Computed values

According to PBEsol, monoclinic LiMn<sub>2</sub>O<sub>3</sub> (C2/c) (remark: not the ground state) has a mean atomic volume of 9 Å^3/atom.

When unstrained AgTaO3 (R3c) is measured, the volume is 12.10 Å³/atom (diffraction). According to PET-OMat-S (machine-learned potential), cubic AgTaO<sub>3</sub> (+1.5% isotropic strain within the (001) plane) has a mean atomic volume of 13 Å^3/atom.

Experimentally, unstrained TiO2 (P42/mnm) has a volume of 10.41 Å³/atom (diffraction). According to optB88-vdW, TiO<sub>2</sub>-B (+1.2% isotropic strain within the (010) plane) has a mean atomic volume of 12 Å^3/atom.

According to WC, orthorhombic ordered Ba<sub>0.5</sub>Ca<sub>0.5</sub>TiO<sub>3</sub> (Amm2) has a mean atomic volume of 12 Å^3/atom.

According to PBE, tetragonal ordered ZnS<sub>0.25</sub>Se<sub>0.5</sub>Te<sub>0.25</sub> (I-4) (+2.25% strain applied along the [100] axis) has a mean atomic volume of 24 Å^3/atom.

At the SevenNet-0 (machine-learned potential) level, rhombohedral ordered CdS<sub>0.8</sub>Te<sub>0.2</sub> (R3m) (+1.5% strain applied along the [0001] axis) shows a mean atomic volume of 28 Å^3/atom.

According to vdW-DF-cx, rhombohedral ordered InP<sub>0.5</sub>Sb<sub>0.5</sub> (R3m) (-1.5% strain applied along the [0001] axis) has a mean atomic volume of 30 Å^3/atom.

Experiment gives unstrained GeBr4 (P21/c) a volume of 34.68 Å³/atom (93 K, diffraction). According to rev-vdW-DF2, cubic GeBr<sub>4</sub> (P-43m) (+4.5% isotropic strain within the (001) plane) has a mean atomic volume of 38 Å^3/atom.

When unstrained ZrSiO4 (I41/amd) is measured, the volume is 10.94 Å³/atom (diffraction). According to PBEsol, zircon-type ZrSiO<sub>4</sub> (+0.5% isotropic strain within the (100) plane) has a mean atomic volume of 11 Å^3/atom.

At the PBE level, rhombohedral ordered Hf<sub>0.2</sub>Zr<sub>0.8</sub>N (R-3m) (+3% strain applied along the [0001] axis) shows a mean atomic volume of 12 Å^3/atom.

At the LDA level, tetragonal TiOCl<sub>2</sub> (P4/mmm) shows a mean atomic volume of 21 Å^3/atom.

According to GFN1-xTB (tight binding), hexagonal AlB<sub>5</sub>P<sub>6</sub> (P-62m) (at 2 GPa) has a mean atomic volume of 16 Å^3/atom.

According to PET-OMAD-S (machine-learned potential), orthorhombic YSc<sub>2</sub>InN<sub>4</sub> (Pmm2) (-1% isotropic strain within the (001) plane) has a mean atomic volume of 12 Å^3/atom.

As measured, KMnP (P4/nmm) has a volume of 22.77 Å³/atom (diffraction). According to PET-OMat-S (machine-learned potential), KMnP (P4/nmm) (remark: not the ground state) has a mean atomic volume of 26 Å^3/atom.

At the MACE-MPA-0 (machine-learned potential) level, cubic AgCuPtSn (F-43m) shows a mean atomic volume of 17 Å^3/atom.

In the lab, ZnSe (F-43m) shows a volume of 22.55 Å³/atom (diffraction). At the PBE level, NaCl-type ZnSe shows a mean atomic volume of 19 Å^3/atom.